Computed values

According to r2SCAN+U, LiCr$_{2}$AsO$_{6}$ (space group #146) has a maximum atomic magnetic moment μ$_{max}$ of 2.39 μ_B, a saturation magnetisation μ_0M_s of 0.00 T and an energy advantage of parallel spin alignment over the best alternative arrangement of -56 meV per magnetic atom.

According to DFT-r2SCAN, TaMnB$_{2}$ (space group #26) has a maximum atomic magnetic moment μ$_{max}$ of 2.50 μ_B, a saturation magnetisation μ_0M_s of 0.67 T, an absolute spin polarisation at the Fermi level of 2 % and an energy advantage of parallel spin alignment over the best alternative arrangement of 11 meV per magnetic atom.

According to DFT-r2SCAN, WCo$_{2}$B$_{3}$ (space group #11) (remark: the magnetic order is undecided) has a maximum atomic magnetic moment μ$_{max}$ of 0.58 μ_B, a saturation magnetisation μ_0M_s of 0.00 T, an absolute spin polarisation at the Fermi level of 0.0 % and an energy advantage of parallel spin alignment over the best alternative arrangement of -2 meV per magnetic atom.

At the r2SCAN+U level, MnO (space group #36) shows a maximum atomic magnetic moment μ$_{max}$ of 4.00 μ_B, a saturation magnetisation μ_0M_s of 0.00 T and an energy advantage of parallel spin alignment over the best alternative arrangement of -171 meV per magnetic atom. Experimentally, MnO (Fm-3m) has an ordered moment of 4.79 μB (for Mn).

At the r2SCAN+U level, Rb$_{4}$NiO$_{5}$ (space group #2) shows a maximum atomic magnetic moment μ$_{max}$ of 0.80 μ_B, a saturation magnetisation μ_0M_s of 0.00 T and an energy advantage of parallel spin alignment over the best alternative arrangement of -1 meV per magnetic atom.

According to DFT-r2SCAN, ZnMn$_{2}$S$_{4}$ (space group #227) has a maximum atomic magnetic moment μ$_{max}$ of 3.83 μ_B, a saturation magnetisation μ_0M_s of 0.72 T, an absolute spin polarisation at the Fermi level of 100 % and an energy advantage of parallel spin alignment over the best alternative arrangement of 9 meV per magnetic atom.

According to DFT-r2SCAN, UZrPN$_{2}$ (space group #156) (remark: the magnetic order is undecided) has a maximum atomic magnetic moment μ$_{max}$ of 0.83 μ_B, a saturation magnetisation μ_0M_s of 0.00 T, an absolute spin polarisation at the Fermi level of 0.0 % and an energy advantage of parallel spin alignment over the best alternative arrangement of -1 meV per magnetic atom.

According to r2SCAN+U, MgCo$_{2}$V$_{2}$O$_{8}$ (space group #12) (remark: the magnetic order is undecided) has a maximum atomic magnetic moment μ$_{max}$ of 2.59 μ_B, a saturation magnetisation μ_0M_s of 0.00 T and an energy advantage of parallel spin alignment over the best alternative arrangement of -1 meV per magnetic atom.

According to r2SCAN+U, Lu2CoMnO6 (space group P21/c) has a maximum atomic magnetic moment μ$_{max}$ of 2.72 μ_B, a saturation magnetisation μ_0M_s of 0.66 T and an energy advantage of parallel spin alignment over the best alternative arrangement of 6 meV per magnetic atom. As measured, it has a saturation moment per atom of 0.6 μB (monoclinic double perovskite, ceramic, in a saturating field, 0.5 K, pulsed-field extraction magnetometry).

At the DFT-PBE level, Ce$_{2}$Ag$_{8}$Al$_{9}$ (space group #166) shows a maximum atomic magnetic moment μ$_{max}$ of 0.81 μ_B, a saturation magnetisation μ_0M_s of 0.00 T, an absolute spin polarisation at the Fermi level of 0.0 % and an energy advantage of parallel spin alignment over the best alternative arrangement of -2 meV per magnetic atom.

At the DFT-r2SCAN level, MnCoZnGe (space group #216) shows a maximum atomic magnetic moment μ$_{max}$ of 3.36 μ_B, a saturation magnetisation μ_0M_s of 0.93 T, an absolute spin polarisation at the Fermi level of 50 % and an energy advantage of parallel spin alignment over the best alternative arrangement of 82 meV per magnetic atom.

According to DFT-r2SCAN, MnNbN (space group P4/nmm) has a maximum atomic magnetic moment μ$_{max}$ of 2.85 μ_B, a saturation magnetisation μ_0M_s of 0.00 T, an absolute spin polarisation at the Fermi level of 0.0 % and an energy advantage of parallel spin alignment over the best alternative arrangement of -138 meV per magnetic atom.

According to DFT-r2SCAN, FeCo$_{2}$Zn (space group #225) has a maximum atomic magnetic moment μ$_{max}$ of 2.89 μ_B, a saturation magnetisation μ_0M_s of 1.42 T, an absolute spin polarisation at the Fermi level of 65 % and an energy advantage of parallel spin alignment over the best alternative arrangement of 106 meV per magnetic atom.

According to DFT-r2SCAN, MnGeO$_{3}$ (space group #204) (remark: the magnetic order is undecided) has a maximum atomic magnetic moment μ$_{max}$ of 4.54 μ_B, a saturation magnetisation μ_0M_s of 0.60 T and an energy advantage of parallel spin alignment over the best alternative arrangement of -15 meV per magnetic atom. As measured, MnGeO3 (orthorhombic, Pbca) has an ordered moment of 4.37 μB (for Mn, 1.1 K, Mn I site).

According to DFT-r2SCAN, LaCu$_{3}$Mn$_{4}$O$_{12}$ (space group #2) has a maximum atomic magnetic moment μ$_{max}$ of 3.28 μ_B, a saturation magnetisation μ_0M_s of 0.60 T, an absolute spin polarisation at the Fermi level of 100 % and an energy advantage of parallel spin alignment over the best alternative arrangement of -8 meV per magnetic atom.

At the r2SCAN+U level, Cs$_{2}$NiCoO$_{4}$ (space group #5) shows a maximum atomic magnetic moment μ$_{max}$ of 2.95 μ_B, a saturation magnetisation μ_0M_s of 0.24 T and an energy advantage of parallel spin alignment over the best alternative arrangement of -161 meV per magnetic atom.

At the DFT-r2SCAN level, Li$_{6}$AgCl$_{8}$ (space group #225) shows a maximum atomic magnetic moment μ$_{max}$ of 0.37 μ_B, a saturation magnetisation μ_0M_s of 0.04 T, an absolute spin polarisation at the Fermi level of 100 % and an energy advantage of parallel spin alignment over the best alternative arrangement of 14 meV per magnetic atom.

According to r2SCAN+rVV10, Mn$_{2}$Zn$_{2}$As$_{2}$Te (space group #119) has a maximum atomic magnetic moment μ$_{max}$ of 3.97 μ_B, a saturation magnetisation μ_0M_s of 0.00 T and an energy advantage of parallel spin alignment over the best alternative arrangement of -436 meV per magnetic atom.

According to DFT-r2SCAN, CoRhPdZn (space group #216) has a maximum atomic magnetic moment μ$_{max}$ of 2.31 μ_B, a saturation magnetisation μ_0M_s of 0.00 T, an absolute spin polarisation at the Fermi level of 0.0 % and an energy advantage of parallel spin alignment over the best alternative arrangement of -259 meV per magnetic atom.

According to r2SCAN+U, RbCo2F6 (space group Imma) has a maximum atomic magnetic moment μ$_{max}$ of 3.12 μ_B, a saturation magnetisation μ_0M_s of 0.09 T and an energy advantage of parallel spin alignment over the best alternative arrangement of -51 meV per magnetic atom.

At the r2SCAN+U level, Ba$_{2}$NiPoO$_{6}$ (space group #225) shows a maximum atomic magnetic moment μ$_{max}$ of 1.65 μ_B, a saturation magnetisation μ_0M_s of 0.00 T and an energy advantage of parallel spin alignment over the best alternative arrangement of -78 meV per magnetic atom.

According to r2SCAN+rVV10, VPO$_{4}$·H$_{2}$O (space group #15) has a maximum atomic magnetic moment μ$_{max}$ of 1.51 μ_B, a saturation magnetisation μ_0M_s of 0.27 T and an energy advantage of parallel spin alignment over the best alternative arrangement of 1 meV per magnetic atom.

At the r2SCAN+rVV10 level, CoFeMoO6 (space group P42nm) shows a maximum atomic magnetic moment μ$_{max}$ of 3.76 μ_B, a saturation magnetisation μ_0M_s of 0.00 T and an energy advantage of parallel spin alignment over the best alternative arrangement of -8.6 meV per magnetic atom.

According to DFT-r2SCAN, NiPd (space group #129) has a maximum atomic magnetic moment μ$_{max}$ of 0.96 μ_B, a saturation magnetisation μ_0M_s of 0.50 T, an absolute spin polarisation at the Fermi level of 64 % and an energy advantage of parallel spin alignment over the best alternative arrangement of 18 meV per magnetic atom.